fluorite CaF2 by HSE06@PBE => calculated lowest direct band-gap energy E_dir 10.15 eV; vs observed: smallest direct gap 11.7 eV (fluorite, single crystal, Γ15-Γ1 interband transition, above exciton peak, reflection spectra)
ordered MoS0.5Se1.5, nanosheet by GGA-PBEsol (remark: doubtful) => conduction band minimum below the vacuum level 3.73 eV
Co3Cu (P-3m1), +1.5% biaxial strain in (11-20), no Poisson relaxation by PET-OMat-S (machine-learned potential) => E_strain 5.828 meV per atom, mean in-plane stress (negative in compression) 5.486 GPa
β-MoGe2 by RPBE => atomic volume 15.6 A^3/atom; vs observed: MoGe2 (Pnma): volume 15.65 Å³/atom (diffraction)
PdCu5 (C2/m), under biaxial strain of -0.8% in the (010) plane by GGA-PBE => longest Pd–X distance (X = first-shell neighbor) 2.704 Å, perpendicular strain ε_⊥ along the (010) normal 0.811 %
ScTi3C4 (Cmmm), under biaxial strain of +3% in the (010) plane by GGA-PBEsol => electronic density of states near the Fermi level (within about 0.2 eV) 0.275 states/eV per atom, E_strain 28.38 meV per atom, mean in-plane stress (negative in compression) 13.82 GPa
L10 NbIr by PET-OMat-S (machine-learned potential) => E_form -0.51 eV/atom
Ce3InO (Pm-3m) by WC => electronic density of states near the Fermi level (within about 0.2 eV) 2.441 states/eV per atom, spin polarization P close to the Fermi level 21.70 %, maximum local spin moment 0.387 Bohr magnetons
CsRbO (F-43m), under biaxial strain of -0.5% in the (001) plane by r²SCAN (remark: doubtful) => directional harmonic mean hole mass ⟨1/m_h*⟩⁻¹ 2.648 mₑ
Fe4Co3Pt (Cmmm) by GGA-PBE => atomic volume 12.2 A^3/atom
BaSrTi2O6 (I4mm), +1.5% shear strain between [001] and [100] by GGA-PBEsol (remark: doubtful) => directional harmonic mean hole mass ⟨1/m_h*⟩⁻¹ 1.255 mₑ
Ti2PtNiSi4 (Pm), under biaxial strain of +0.8% in the (001) plane by GGA-PBE => electronic density of states near the Fermi level (within about 0.2 eV) 0.372 states/eV per atom, E_strain 0.888 meV per atom, mean in-plane stress (negative in compression) 1.505 GPa